formula  symmetry  case  theory  remark  result  observed
Ir4CuAl3  P4/mmm  -  TM  doubtful: it includes the strain energy of another functional's geometry  formation energy -0.7 eV per atom  -
Cu3Au-type Pt3Mg  -  -  rSCAN  -  volume 15 Å³ per atom  Pt3Mg (P4/mmm): volume 14.00 Å³/atom (diffraction)
TaWMoSi6  Fmm2  -  DFT (r2SCAN)  -  phonon-limited resistivity at 300 K 20 μΩ cm  -
MnFeGa  I4mm  -  PET-OMat-S (machine-learned potential)  without LO-TO splitting  highest zone-center phonon 254 cm⁻¹  -
La2YSnN  P4/mmm  -  DFT-PBEsol  -  resistivity times mean free path, ρλ (in the basal plane) 15.02 10⁻¹⁶ Ω m²; resistivity times mean free path, ρλ (along c) 14.10 10⁻¹⁶ Ω m²; Poisson's ratio (Hill average) 0.259; longitudinal speed of sound in a polycrystal 4.613 km/s; transverse speed of sound in a polycrystal 2.630 km/s; elastic Debye temperature 300.3 K  -
Ag3Ga  Pm-3m  -0.8% biaxial strain in the (111) plane  DFT (LDA)  -  density of states within about 0.2 eV of the Fermi level 0.298 states/eV per atom; mean Fermi velocity 11.66 10⁵ m/s; energy relative to the unstrained cell 1.327 meV/atom; mean in-plane stress, positive in tension -1.586 GPa  -
NiCu3In2  P-3m1  +2.4% biaxial strain in the (10-10) plane  DFT (r2SCAN)  doubtful  energy relative to the unstrained cell 7.215 meV/atom  -
ordered CdS0.5Te0.25Se0.25  I-4m2  -  DFT (r2SCAN)  -  volume 23 Å³ per atom  -
niobium monotelluride  P63/mmc  -  DFT (r2SCAN)  -  formation energy -0.2 eV per atom  -
RhPdCu6  P4/mmm  on the lattice of RhNiCu6  WC  doubtful  density of states within about 0.2 eV of the Fermi level 0.668 states/eV per atom  -
Ti4C2SbP  P-6m2  -  hybrid DFT (HSE06)  doubtful: it includes the strain energy of another functional's geometry  formation energy -1.0 eV per atom  -
CdGa4P4Se  R3m  -  BEEF-vdW  -  volume 23 Å³ per atom  -
BeCd2Te3  P3m1  +2.4% biaxial strain in the (0001) plane  DFT (r2SCAN)  -  strain normal to the (0001) plane -1.565 %  -
DyTi2Co2  I4/mmm  +1.5% uniaxial strain along [100]  PBEsol+U+SOC  -  density of states within about 0.2 eV of the Fermi level 0.844 states/eV per atom; largest spin moment on one atom 4.934 μB; largest orbital moment on one atom, in size 2.840 μB  -
MgOCl  C2/m  -  MACE-MPA-0+D3(BJ) (machine-learned potential)  -  formation energy -2.0 eV per atom  -
ordered ZnSiSb1.5As0.5  C2  -  DFT (LDA)  -  energy of mixing from ZnSiAs2 and ZnSiSb2 in the I-42d structure 13.49 meV/atom  -